DFT results

| compound | symmetry | experiment | theory | V/N [Å³/atom] |
|---|---|---|---|---|
| URh2Si2 | I4/mmm | volume 15.94 Å³/atom (diffraction) | DFT-PBE | 16.3 |